* MgCd3S4 (I-42m), (102) surface: DFT (r2SCAN) surface energy 0.52 J/m2
* LaBiRuO5 (Imm2, no. 44): r²SCAN+rVV10 formation energy -2.03 eV/atom
* Bi2MnHfS6 (C2/m): r²SCAN+rVV10 volume 21.8 Å³/atom
* vanadium(V) oxide (P21/c, no. 14): hybrid DFT (HSE06) calculated band gap 2.91 eV; vs measured: V2O5 (Pmmn): band gap = 2.17 eV
* ScIn3O3 (P-3m1): DFT (r2SCAN) volume 16.6 Å³/atom
* Cu3NbO4 (P1, no. 1): DFT (r2SCAN) density 5.46 g/cm³, energy above competing phases 160 meV/atom, cohesive energy 5.08 eV/atom
* Sr3RhO5 (P21/m, no. 11): DFT (r2SCAN) (remark: the magnetic order is undecided) largest atomic moment 0.53 μB, magnetisation 0.09 T, size of the spin polarisation at Fermi level 100 %
* Mg2MnAl3 (Ama2, no. 40): DFT (r2SCAN) net magnetic moment 0.00 μB/atom
* MgHfPt2Sb2 (P-4m2, no. 115): r²SCAN+rVV10 formation energy -0.93 eV/atom
* Li3AlF6 (P21/c): r²SCAN0 formation energy -3.55 eV/atom; vs measured: Li3AlF6 (C2/c): formation enthalpy = -3384 kJ/mol (298 K, NIST-JANAF thermochemical tables)
* copper aluminum sulfide (P-42m, no. 111): DFT (r2SCAN) density 3.15 g/cm³, energy above competing phases 148 meV/atom, cohesive energy 4.17 eV/atom; vs measured: CuAlS2 (chalcopyrite, I-42d): density = 3.47 g/cm³
* KSnS (P-3m1, no. 164): a learned potential, on a structure that the potential relaxed and DFT didn't volume by a learned potential, on a structure that it relaxed and DFT didn't 34.30 Å³ per atom, formation energy by a learned potential, on a structure that it relaxed and DFT didn't -0.779 eV per atom, energy above rivals by a learned potential, on a structure that it relaxed and DFT didn't 159 meV per atom
* iron digermanide (Pmmm, no. 47): DFT (r2SCAN) largest atomic moment 1.95 μB, magnetisation 0.45 T, size of the spin polarisation at Fermi level 14 %, lead of parallel spins over the best other order 10.1 meV per magnetic atom; vs measured: FeGe2 (I4/mcm): ordered moment = 1.2 μB (for Fe)
* fluorite-type PtGa2: DFT-PBEsol net magnetic moment 0.00 μB/atom
* Ni6Pd8In (Cmmm, no. 65): DFT (r2SCAN) density 10.79 g/cm³, energy above competing phases 48 meV/atom, cohesive energy 4.31 eV/atom, states at Fermi level 0.93 per eV per atom
* V3As2Se3 (Cm, no. 8): r²SCAN+rVV10 density 6.04 g/cm³, energy above competing phases 119 meV/atom, cohesive energy 4.33 eV/atom, states at Fermi level 0.34 per eV per atom
* Ti2RuO6 (P-421m): r²SCAN+U shear modulus 109 GPa, Young's modulus 285 GPa
* Er2MnAl3 (R-3m, no. 166): DFT (r2SCAN) (remark: 4f moments left out) largest atomic moment 3.64 μB, magnetisation 0.35 T, size of the spin polarisation at Fermi level 31 %, lead of parallel spins over the best other order 6 meV per magnetic atom
* Li2SnS3 (C2/c, no. 15): r²SCANh formation energy -1.06 eV/atom
* Cd2Ga3P3Se2 (Imm2, no. 44): r²SCAN+rVV10 volume 22.9 Å³/atom
* Ba3NbAs3O (Pnma): DFT (r2SCAN) volume 32.4 Å³/atom
* K3DyF6 (R3m, no. 160): DFT (r2SCAN) formation energy -3.43 eV/atom
* Ca2Mn3O8 (C2/m, no. 12): r²SCAN+U density 4.13 g/cm³, energy above competing phases -53 meV/atom
* FeCrTe5 (Cmcm, no. 63): r²SCAN+rVV10 (remark: the magnetic order is undecided) net magnetic moment 0.00 μB/atom